First-principles data

r2SCAN predicts that LaCu2Ga2 (I4/mmm) has a volume of 18.4 Å³/atom.

HISS predicts that NaAlSe2 (C2/c) (+0.8% biaxial strain in the (001) plane) has a volume of 25.5 Å³/atom.

PBEsol predicts that AgRu2 (P-6m2) has a volume of 14.4 Å³/atom.

HSE12s predicts that Cl6Cs2IrLi (Fm-3m) has a volume of 26.1 Å³/atom.

SCAN predicts that BeMgSe3Zn (P3m1) has a volume of 21.9 Å³/atom.

r2SCAN predicts that Ba2O3Sr (Cmcm) (under 1.5 GPa pressure) has a volume of 19.0 Å³/atom.

PBEsol gives Ga3TiV2 (Cmmm) a volume of 14.0 Å³/atom.

r2SCAN+rVV10 gives CoF6Ru (R-3) (under 3 GPa pressure) a volume of 11.3 Å³/atom.

GFN1-xTB (tight binding) gives CN3RuTi3 (Pmm2) a volume of 9.2 Å³/atom.

SevenNet-0 (machine-learned potential) predicts that fcc erbium dihydride ((110) plane strained biaxially by -1%) has a volume of 11.1 Å³/atom. Experiment gives unstrained ErH2 (Fm-3m) a volume of 11.20 Å³/atom (diffraction).

HSE06 predicts that SiO2 (silicon(IV) oxide) (P6322) (uniaxial strain ε = +0.8% along [0001]) has a volume of 15.9 Å³/atom. In the lab, unstrained SiO2 (P3221) shows a volume of 12.56 Å³/atom (diffraction).

GFN1-xTB (tight binding) gives 2H-tungsten(IV) sulfide (remark: doubtful: it relaxed to a cell whose proportions differ from the given one's by over 8%) a volume of 17.1 Å³/atom. In the lab, it shows a volume of 17.68 Å³/atom (diffraction).

PBEsol gives GaGeO3 (P-31m) (uniaxial strain ε = -1.2% along [11-20]) a volume of 12.5 Å³/atom.

r2SCAN predicts that hexagonal antiperovskite Ba3NSb has a volume of 33.3 Å³/atom.

SevenNet-0 (machine-learned potential) predicts that SnSiC (P-3m1) (-3% uniaxial strain along [1-100]) has a volume of 20.1 Å³/atom.

PBEsol gives K2LuInO4 (P2/m) a volume of 14.7 Å³/atom.

r2SCAN gives Nb3Sb (Pm-3n) a volume of 18.4 Å³/atom. Experimentally, it has a volume of 18.19 Å³/atom (diffraction).

r2SCAN gives Al2HfN (Immm) a volume of 14.2 Å³/atom.

rMS-RPBEl gives KNaSe (P4/nmm) a volume of 34.0 Å³/atom. Measurements on KNaSe (Pnma) find a volume of 28.00 Å³/atom (diffraction).

PBEsol predicts that SrCuGe3 (I4mm) has a volume of 19.5 Å³/atom.

PBEsol predicts that Cu4MgSn (F-43m) ((001) plane strained biaxially by -2%) has a volume of 13.7 Å³/atom.

r2SCAN predicts that Au4Cr (C2/m) ((001) plane strained biaxially by +4.5%) has a volume of 17.6 Å³/atom.

HISS gives WSi2 (Fddd) a volume of 13.1 Å³/atom. Experiment gives WSi2 (I4/mmm) a volume of 13.48 Å³/atom (diffraction).

WC gives In2Se4Sr (I422) a volume of 28.2 Å³/atom.

PBEsol gives HgInAt4 (I-4) a volume of 44.3 Å³/atom.

LDA gives CuMg4Ni (I422) a volume of 16.5 Å³/atom.

WC predicts that BrIIn2 (C2/m) has a volume of 38.2 Å³/atom.

HISS+SOC predicts that GaInTe (P3m1) (uniaxial strain ε = +1% along [0001]) has a volume of 28.1 Å³/atom.

PET-OMat-S (machine-learned potential) gives CCa2Os2Si2 (C2/m) a volume of 17.6 Å³/atom.

r2SCAN+SOC gives Ti2Ru3Al (P4/mmm) (+2.4% biaxial strain in the (001) plane) a volume of 14.5 Å³/atom.

LDA gives Cs2I4Se (I4/mmm) ((001) plane strained biaxially by +1.5%) a volume of 46.2 Å³/atom.

PBEsol gives Na2TiWN4 (I-4) a volume of 14.7 Å³/atom.